Calculated properties

Rb3HfS3 (C2/m)
functional: r2SCAN+SOC
E_g (r2SCAN+SOC): 0.55 eV

triclinic Hf₂ON₂ (P1)
functional: r2SCAN+SOC
E_g (r2SCAN+SOC): 2.42 eV

orthorhombic C₆H₁₂BNO₆ (C222₁)
functional: r2SCAN+SOC
E_g (r2SCAN+SOC): 5.32 eV

monoclinic KLi₃O₂ (P2₁/c)
functional: r2SCAN+SOC
E_g (r2SCAN+SOC): 3.92 eV

C5H4BaN2O5 (P-1)
functional: r2SCAN+SOC
E_g (r2SCAN+SOC): 4.00 eV

monoclinic RbRaNbS₄ (P2₁/m)
functional: r2SCAN+SOC
E_g (r2SCAN+SOC): 2.62 eV

triclinic C₁₅H₁₇AuBrN₅ (P1̄)
functional: r2SCAN+SOC
E_g (r2SCAN+SOC): 3.02 eV

trigonal CoNbTe₂ (P3m1)
functional: r2SCAN+SOC
E_g (r2SCAN+SOC): 0.48 eV

triclinic AgHg₂InBr₄ (P1)
functional: r2SCAN+SOC
E_g (r2SCAN+SOC): 1.18 eV

tetragonal double perovskite strontium zinc tungstate
functional: r2SCAN+SOC
E_g (r2SCAN+SOC): 3.33 eV

AgBiS2 (C2/c)
functional: r2SCAN+SOC
E_g (r2SCAN+SOC): 1.01 eV
experimental value: AgBiS2 (alloy, Fm-3m): band gap = 0.98 eV (295 K, UV-Vis-NIR absorption)

monoclinic Sr₃CaPa₂P₆ (C2/m)
functional: r2SCAN+SOC
E_g (r2SCAN+SOC): 1.20 eV

rhombohedral K₃Na₃ZnF₈ (R3̄m)
functional: r2SCAN+SOC
E_g (r2SCAN+SOC): 5.57 eV

orthorhombic bismuth selenobromide (Pnma)
functional: r2SCAN+SOC
E_g (r2SCAN+SOC): 1.19 eV
experimental value: optical gap = 1.5 eV (light polarised E parallel to c)

trigonal CdSiTeO₆ (P3̄1c)
functional: r2SCAN+SOC
E_g (r2SCAN+SOC): 3.28 eV

orthorhombic Fr₂PdP₂ (Cmcm)
functional: r2SCAN+SOC
E_g (r2SCAN+SOC): 1.05 eV

cubic Rb₂PbCdF₆ (Fm3̄m)
functional: r2SCAN+SOC
E_g (r2SCAN+SOC): 3.83 eV

rock salt cesium iodide
functional: r2SCAN+SOC
E_g (r2SCAN+SOC): 4.26 eV
experimental value: CsI (CsCl type, Pm-3m): band gap = 6.1 eV

tetragonal LiAg₄F₅ (I4)
functional: r2SCAN+SOC
E_g (r2SCAN+SOC): 0.62 eV

trigonal CaSn₂Te₃ (P3̄m1)
functional: r2SCAN+SOC
E_g (r2SCAN+SOC): 0.54 eV

orthorhombic silver sulfide (Ama2)
functional: r2SCAN+SOC
E_g (r2SCAN+SOC): 0.90 eV
experimental value: Ag2S (P21/c): band gap = 1.03 eV

monoclinic ScVO₂(SeO₃)₂ (P2₁/c)
functional: r2SCAN+SOC
E_g (r2SCAN+SOC): 3.03 eV

monoclinic Sr₃Mg₂P₄ (C2/m)
functional: r2SCAN+SOC
E_g (r2SCAN+SOC): 0.08 eV

BaTiGe3O9 (P-6c2)
functional: r2SCAN+SOC
E_g (r2SCAN+SOC): 3.70 eV